Compound, Symmetry, System, Theory, Remark, Atomic volume [Å³/atom], measured
RuCuPtAl, "F-43m, No. 216", -, SOGGA, -, 13.6, -
BaMn2In2, "I4/mmm, No. 139", -, PBEsol, -, 24.9, -
IrPt2Si4, "C2/m, No. 12", -, r2SCAN, -, 15.5, -
Co3Al4, "I4/mmm, No. 139", "(001) biaxial strain, ε = -0.75%", rVV10, -, 12.7, -
GeSi5, C222, -1.5% biaxial strain in the (001) plane, GFN1-xTB (tight binding), -, 22.0, -
Ru5Co2Ni5, C2/m, -, PBEsol, -, 11.6, -
Ti5SnSi2, "I4/mcm, No. 140", -, r2SCAN, -, 16.6, -
CoNiSn6, "R-3, No. 148", -, optPBE-vdW, -, 23.8, -
CsAuO, "I4/mmm, No. 139", -, optB88-vdW, -, 27.4, volume 26.54 Å³/atom (diffraction)
NbMoNi2Co4, Cmmm, -, SevenNet-0 (machine-learned potential), -, 12.0, -
HfPt3Si4, "Pm, No. 6", -, PET-OMat-S (machine-learned potential), -, 16.5, -
CO2, "Pnma, No. 62", at a pressure of 3 GPa, rVV10, -, 11.9, "CO2 (Pa-3) at ambient pressure: volume 14.82 Å³/atom (150 K, diffraction)"
Mn2Ni2Al7, "C2/m, No. 12", -, BEEF-vdW, "doubtful: the cells may be in different spin or electronic states, so their differences needn't come from the stated change", 13.7, -
CdZn4SeTe4, "Imm2, No. 44", -, LDA, -, 27.1, -
Sn2Cd3Se2Te3, R-3m, -, PET-OMat-S (machine-learned potential), -, 28.2, -
Ca5Au2, C2/c, -3.6% uniaxial strain along [010], PBEsol, -, 30.3, unstrained Ca5Au2 (C2/c): volume 31.50 Å³/atom (diffraction)
Pb2Te2Se, Cmcm, -, r2SCAN, doubtful: it relaxed to a cell whose proportions differ from the given one's by over 8%, 32.7, -
C4Cl3CoO4Ge, "R3, No. 146", at a pressure of 1 GPa, optB88-vdW, -, 17.6, -
TiReCo4, "F-43m, No. 216", -, r2SCAN, -, 12.2, -
CoSnAl2, Cmcm, -, MACE-MPA-0 (machine-learned potential), -, 16.1, -
Co3Fe2RuO8, "Cm, No. 8", -, PBE+U, -, 11.0, -
Ni2CuIn2, P3m1, -, r2SCAN, -, 15.8, -
Li2HgSiS2Se2, "Fmm2, No. 42", -, HSE06, -, 22.3, -
BaMn2Ge2, "I4/mmm, No. 139", "(001) biaxial strain, ε = -1%", SevenNet-l3i5 (machine-learned potential), -, 20.9, -